Formula  Space group  Method  Result  observed
W3Mo2C5  No. 8  SevenNet-0 (machine-learned potential)  G_VRH 137.3 GPa; VRH Young's modulus 367.0 GPa  -
zinc-blende GaAs  -  GFN1-xTB (tight binding)  G_VRH 29.78 GPa; VRH Young's modulus 75.84 GPa; C11 83.79 GPa; C12 41.77 GPa; C44 37.62 GPa; ν_H 0.273  shear modulus 46.6 GPa, Young's modulus 116 GPa, C11 119 GPa (zincblende, 300 K, recommended value), C12 53.8 GPa (cubic, single crystal), C44 59.6 GPa (cubic, 298 K), Poisson's ratio 0.24
YC6  No. 194  MACE-MPA-0 (machine-learned potential)  G_VRH 108.6 GPa; VRH Young's modulus 273.4 GPa; C11 648.5 GPa; C12 98.16 GPa; C13 108.1 GPa; C33 153.2 GPa  -
MgLuIn3Ga3  No. 115  PET-OMat-S (machine-learned potential)  G_VRH 13.30 GPa; VRH Young's modulus 36.79 GPa; C11 79.30 GPa; C12 44.86 GPa; C13 38.03 GPa; C33 75.13 GPa  -
WVO4  P21/c  MACE-MPA-0 (machine-learned potential)  G_VRH 68.91 GPa; VRH Young's modulus 179.2 GPa; ν_H 0.300; polycrystalline longitudinal sound velocity 5.829 km/s; aggregate shear-wave velocity V_S 3.117 km/s; Debye temperature from elastic constants 457.1 K  -
LiGaF4  No. 215  PBEsol  G_VRH 11.73 GPa; VRH Young's modulus 32.42 GPa; C11 49.50 GPa; C12 43.79 GPa; C44 26.95 GPa  -
w-InN  -  GFN1-xTB (tight binding)  G_VRH 28.56 GPa; VRH Young's modulus 76.24 GPa; C11 118.7 GPa; C12 56.95 GPa; C13 52.31 GPa; C33 130.8 GPa  C12 104 GPa (298 K); InN (P63mc): C11 225 GPa (film, grazing-incidence inelastic x-ray scattering), C13 108 GPa (film, grazing-incidence inelastic x-ray scattering), C33 265 GPa (film, grazing-incidence inelastic x-ray scattering)
Al3BN4  P-43m  LDA  G_VRH 151.6 GPa; VRH Young's modulus 376.1 GPa; C11 366.1 GPa; C12 179.5 GPa; C44 209.8 GPa  -
Fe7Co4Ni3  No. 99  EAM (force field)  G_VRH 56.34 GPa; VRH Young's modulus 151.3 GPa; C11 182.9 GPa; C12 148.6 GPa; C13 148.7 GPa; C33 183.0 GPa  -
TaSi3C4  P3m1  PET-OMAD-S (machine-learned potential)  G_VRH 107.5 GPa; VRH Young's modulus 275.4 GPa; C11 409.1 GPa; C12 98.87 GPa; C13 102.9 GPa; C33 463.5 GPa  -
Fe3Co4Pt5  No. 47  MACE-MPA-0 (machine-learned potential)  G_VRH 97.96 GPa; VRH Young's modulus 255.0 GPa; ν_H 0.301; polycrystalline longitudinal sound velocity 4.928 km/s; aggregate shear-wave velocity V_S 2.627 km/s; Debye temperature from elastic constants 367.5 K  -
Mg3Zn3TeS2Se3  No. 157  PET-OMat-S (machine-learned potential)  G_VRH 20.02 GPa; VRH Young's modulus 53.02 GPa; C11 78.46 GPa; C12 38.75 GPa; C13 31.65 GPa; C33 92.23 GPa  -